According to SG4, orthorhombic tantalum dioxyfluoride in Ima2, orthorhombic has a calculated largest gap near E_F of 2.504 eV and a calculated gap between the highest occupied and lowest unoccupied levels of 2.504 eV. Experimentally, TaO2F (perovskite-type with empty A site, Pm-3m) has a band gap of 4.1 eV (powder, diffuse reflectance).

At the DFT-HSE06 level, a neutral Br-on-Hg antisite (site 3 of 3) in Hg5O4Br2 in Ibam (44-atom cell) shows a calculated largest gap near E_F of 0.863 eV, a calculated gap between the highest occupied and lowest unoccupied levels of 0.863 eV, a total spin moment per cell of 1 μ_B and a maximum spin magnetic moment on a single atom of 0.282 μ_B.

According to DFT-HSE06, a substitutional P impurity at the N site in rhombohedral ThCdNAs in R-3m, rhombohedral (1 of 8 replaced) has a calculated largest gap near E_F of 1.143 eV and a calculated gap between the highest occupied and lowest unoccupied levels of 1.143 eV.

According to DFT (LDA), S substituting for O in La2O3 in R-3c (1 in 18) has a calculated largest gap near E_F of 3.394 eV and a calculated gap between the highest occupied and lowest unoccupied levels of 3.394 eV. As measured, undoped La2O3 (P-3m1) has a band gap of 6.0 eV (indirect, approximate).

According to DFT-PBEsol, a substitutional Ge impurity at the Te site in wurtzite magnesium telluride (1 of 18 replaced) has a calculated largest gap near E_F of 1.321 eV and a calculated gap between the highest occupied and lowest unoccupied levels of 0.000 eV. When undoped MgTe (β, wurtzite, P63mc) is measured, the band gap is 3.49 eV (direct).

According to DFT-HSE06, triclinic Ga7CuTe9 in P1, triclinic (near pair) has a calculated largest gap near E_F of 0.754 eV and a calculated gap between the highest occupied and lowest unoccupied levels of 0.754 eV.

At the evGW0@r2SCAN level, a substitutional Sb impurity at the As site (site 1 of 2) in rhombohedral Ga3P2As in R3, rhombohedral (1 of 4 replaced) shows a calculated largest gap near E_F of 1.765 eV and a calculated gap between the highest occupied and lowest unoccupied levels of 1.765 eV.

At the DD-RSH-CAM level, rhombohedral Sc3MoO6 in R-3, rhombohedral shows a calculated largest gap near E_F of 3.864 eV, a calculated gap between the highest occupied and lowest unoccupied levels of 3.864 eV and a maximum spin magnetic moment on a single atom of 1.982 μ_B.

According to DFT-HSE06, a neutral Ti-on-Na antisite in NaLaTi2O6 in R3 (40-atom cell) has a calculated largest gap near E_F of 2.874 eV and a calculated gap between the highest occupied and lowest unoccupied levels of 0.000 eV.

According to mBEEF, O substituting for N (site 2 of 5) in GaAl5N5P in Cm (1 in 15) has a calculated largest gap near E_F of 0.439 eV and a calculated gap between the highest occupied and lowest unoccupied levels of 0.000 eV.

According to PBEsol+D3(BJ), a substitutional Br impurity at the Cl site (6-fold site) in tetragonal Cs2InCl5 in P4/mmm, tetragonal (1 of 20 replaced) has a calculated largest gap near E_F of 2.872 eV and a calculated gap between the highest occupied and lowest unoccupied levels of 2.872 eV.

At the GW (G0W0@r2SCAN) level, monoclinic HPbSeBr in C2/m, monoclinic shows a calculated largest gap near E_F of 2.547 eV and a calculated gap between the highest occupied and lowest unoccupied levels of 2.547 eV.

According to DFT-HSE06, a substitutional Y impurity at the Sc site (5-fold site) in monoclinic Sc3AlO6 in C2/m, monoclinic (1 of 12 replaced) has a calculated largest gap near E_F of 5.096 eV and a calculated gap between the highest occupied and lowest unoccupied levels of 5.096 eV.

At the DFT-HSE06 level, a substitutional Li impurity at the Ti site in monoclinic titanium trisulfide in P21/m, monoclinic (1 of 8 replaced) shows a calculated largest gap near E_F of 0.526 eV and a calculated gap between the highest occupied and lowest unoccupied levels of 0.000 eV. Measurements on undoped TiS3 (P21/m) find a band gap of 1.3 eV.

At the DFT-HSE06 level, rhombohedral CsTlO2 in R-3m, rhombohedral shows a calculated largest gap near E_F of 2.059 eV and a calculated gap between the highest occupied and lowest unoccupied levels of 2.059 eV.

At the r2SCAN+rVV10 level, a substitutional Ti impurity at the Ni site in trirutile-type nickel tantalate (1 of 4 replaced) (remark: doubtful) shows a calculated largest gap near E_F of 1.315 eV.

At the DFT-HSE06 level, rhombohedral germanium telluride shows a calculated largest gap near E_F of 0.886 eV and a calculated gap between the highest occupied and lowest unoccupied levels of 0.886 eV. As measured, it has a band gap of 0.6 eV (distorted rock salt).

According to DFT-r2SCAN, a substitutional O impurity at the N site (site 2 of 2) in triclinic Al3NPAs in P1, triclinic (1 of 4 replaced) has a calculated largest gap near E_F of 0.564 eV and a calculated gap between the highest occupied and lowest unoccupied levels of 0.000 eV.

At the DFT-PBEsol level, a substitutional Li impurity at the vanadium site in zircon lutetium orthovanadate (1 of 6 replaced) (remark: doubtful) shows a calculated largest gap near E_F of 2.408 eV. Measurements on undoped LuVO4 (I41/amd) find a band gap of 3.8 eV (single crystal).

According to r2SCANh, monoclinic Ag2HgSiS3Se in Cm, monoclinic has a calculated largest gap near E_F of 1.304 eV and a calculated gap between the highest occupied and lowest unoccupied levels of 1.304 eV.

At the HSEsol level, a neutral Po vacancy in La2PoH4 in R-3m (49-atom cell) shows a calculated largest gap near E_F of 1.450 eV and a calculated gap between the highest occupied and lowest unoccupied levels of 0.637 eV.

According to DFT-HSE06, a substitutional Cs impurity at the K site in rhombohedral KBOC in R3m, rhombohedral (1 of 9 replaced) has a calculated largest gap near E_F of 6.873 eV and a calculated gap between the highest occupied and lowest unoccupied levels of 6.873 eV.

At the GW (G0W0@HSE06) level, a substitutional H impurity at the O site in cubic yttrium oxide in Ia-3, cubic (1 of 24 replaced) shows a calculated largest gap near E_F of 3.680 eV and a calculated gap between the highest occupied and lowest unoccupied levels of 2.213 eV. In the lab, undoped Y2O3 (cubic bixbyite, Ia-3) shows an optical gap of 5.71 eV (powder, diffuse reflectance).

According to r2SCANh, Hg substituting for Cd in chalcopyrite CdSiAs2 in I-42d (1 in 10) has a calculated largest gap near E_F of 1.448 eV and a calculated gap between the highest occupied and lowest unoccupied levels of 1.448 eV. Measurements on undoped CdSiAs2 (chalcopyrite, I-42d) find a band gap of 1.55 eV (298 K, direct).

According to r2SCAN+D3(BJ)-ATM+SOC, LaAuS2 in Pbcm has a calculated largest gap near E_F of 1.478 eV and a calculated gap between the highest occupied and lowest unoccupied levels of 1.478 eV.

At the DFT-HSE06 level, a substitutional O impurity at the S site (next to 1 Ag, 2 Sc and 1 Zr) in orthorhombic ScAgZrS4 in Imma, orthorhombic (1 of 16 replaced) shows a calculated largest gap near E_F of 1.480 eV and a calculated gap between the highest occupied and lowest unoccupied levels of 1.480 eV.

According to DFT-HSE06, a substitutional Te impurity at the As site in monoclinic ordered MgSiP1.5As0.5 in C2, monoclinic (1 of 8 replaced) has a calculated largest gap near E_F of 1.838 eV and a calculated gap between the highest occupied and lowest unoccupied levels of 0.000 eV.

According to DFT-r2SCAN, a substitutional Te impurity at the Se site in tetragonal MgZn2SSe2 in I-4m2, tetragonal (1 of 10 replaced) has a calculated largest gap near E_F of 2.408 eV and a calculated gap between the highest occupied and lowest unoccupied levels of 2.408 eV.

At the DFT-HSE06 level, trigonal InAl2PSb2 in P3m1, trigonal shows a calculated largest gap near E_F of 0.427 eV and a calculated gap between the highest occupied and lowest unoccupied levels of 0.427 eV.

According to LC-ωPBE, hexagonal molybdenum disilicide has a calculated largest gap near E_F of 4.517 eV and a calculated gap between the highest occupied and lowest unoccupied levels of 4.517 eV.

According to DFT-HSE06, a substitutional Ga impurity at the Mg site (site 1 of 2) in high-pressure clinoenstatite (magnesium metasilicate) (1 of 12 replaced) has a calculated largest gap near E_F of 4.295 eV, a calculated gap between the highest occupied and lowest unoccupied levels of 1.383 eV, a total spin moment per cell of 1 μ_B and a maximum spin magnetic moment on a single atom of 0.272 μ_B. In experiments on undoped MgSiO3 (enstatite, Pbca), the band gap is 8.8 eV (300 K, normal-incidence specular reflectance).

At the DFT-HSE06 level, neutral Si on the Sn site in trigonal SnGe10Si in P3m1, trigonal (calculated in a cell of 48 atoms) shows a calculated largest gap near E_F of 0.345 eV and a calculated gap between the highest occupied and lowest unoccupied levels of 0.345 eV.